Calculated properties

| Compound | Space group | Method | Remark | Result | experiment |
|---|---|---|---|---|---|
| β-AlH$_3$ | - | HSE06 | - | volume 11 Å³/atom | AlH3 (Pnnm): volume = 9.52 Å³/atom (293 K, diffraction) |
| Rb$_{24}$La$_7$ReO$_{24}$ | Pm, #6 | r²SCANh | the magnetic order is undecided | largest atomic moment 0.53 μB; magnetisation 0.02 T | - |
| Th$_7$Co$_4$Ge$_2$Si$_7$ | Cmmm, #65 | r²SCAN | the magnetic order is undecided | largest atomic moment 1.08 μB; magnetisation 0.10 T; size of the spin polarisation at Fermi level 14 %; lead of parallel spins over the best other order 0.0 meV per magnetic atom | - |
| Ba$_6$ZnSnO$_2$ | Amm2, #38 | r²SCAN | - | density 5.18 g/cm³; energy above competing phases 155 meV/atom; cohesive energy 3.52 eV/atom; states at Fermi level 0.23 per eV per atom | - |
| Ag$_3$Al$_5$S$_9$ (010) surface | Cc, #9 | r²SCAN+rVV10 | - | surface energy 0.3 J/m2 | - |
| RbAlS$_2$ | C2/c, #15 | r²SCAN+rVV10 | - | net moment 0.0 μB/atom | - |
| ordered Ge$_{0.2}$Si$_{0.8}$ | P4$_1$2$_1$2, #92 | r²SCAN+rVV10 | - | shear modulus 56 GPa; Young's modulus 138 GPa | Ge0.2Si0.8 (alloy, Fd-3m): Young's modulus = 141 GPa (polycrystal, n-type, spark plasma sintered, nanoindentation) |
| BiInF$_8$ | C2, #5 | HSE06+D3 | - | net moment 0.0 μB/atom | - |
| wurtzite-kesterite Cu$_2$ZnSiS$_4$ (032) surface | - | r²SCAN | may be polar | surface energy 0.5 J/m2 | - |
| TiSi$_7$C$_8$ | F$\bar{4}$3m, #216 | r²SCAN+rVV10 | - | shear modulus 159 GPa; Young's modulus 383 GPa | - |
| Ti$_2$Ga$_5$Ge | P4$_2$/nnm, #134 | r²SCAN | - | energy of formation -0.4 eV/atom | - |
| AgMg$_2$InO$_4$ | P$\bar{3}$m1, #164 | r²SCAN | - | bulk modulus 128 GPa | - |
| NaTcO$_3$ (11$\bar{1}$) surface | P2$_1$/m, #11 | r²SCAN | - | work function 4.7 eV | - |
| double perovskite Ba$_2$ZnMoO$_6$ | - | HSE06 | - | computed least direct gap 3.68 eV | - |
| Ba$_4$AsSe$_3$ | I4/mmm, #139 | r²SCAN+rVV10 | - | bulk modulus 39 GPa | - |
| CaEu$_2$Zn (103) surface | P4/mmm, #123 | r²SCAN | - | work function 2.8 eV | - |